| formula | symmetry | theory | remark | result | experiment |
|---|---|---|---|---|---|
| Li2CdGe | Fm-3m | r2SCAN | - | net moment 0.00 μB per atom | - |
| VP2O7 | Fdd2 | HSE06 | from a coarse k-mesh | mean altermagnetic splitting in HSE06 0.001 eV | - |
| rhodium oxyhydroxide | Pmn21 | optB86b-vdW | - | density 6.80 g/cm³ | - |
| SbICl8 | Cm | optB86b-vdW | - | energy of formation -0.64 eV per atom | - |
| nickel trifluoride | P312 | r2SCAN+U | - | computed least direct gap 1.68 eV | - |
| Ti2VFeAs2 | Immm | r2SCAN | - | energy of formation -0.76 eV per atom | - |
| CeCo2Ni2Si | Cmmm | r2SCAN | - | density 8.23 g/cm³; cohesive energy 4.97 eV/atom; states at Fermi level 0.74 per eV per atom | - |
| MnRuOs3 | P2/m | r2SCAN | - | largest atomic moment 3.46 μB; magnetisation 0.00 T; size of the spin polarisation at Fermi level 0.0 %; lead of parallel spins over the best other order -160 meV per magnetic atom | - |
| TlCrS2 | Cm | PBE | - | volume 22.3 Å³ per atom | TlCrS2 (R3m): volume = 19.80 Å³/atom (diffraction) |
| CsNaBe2O3 | Amm2 | r2SCAN+rVV10 | - | net moment 0.00 μB per atom | - |
| TaI3Br | C2/m | DD-r2SCANH with spin-orbit coupling | - | excess of the least direct gap over the band gap by DD-r2SCANH 0.03 eV | - |
| PdRuF7 | P-1 | r2SCAN+rVV10 | - | largest atomic moment 1.46 μB; magnetisation 0.00 T; lead of parallel spins over the best other order -103 meV per magnetic atom | - |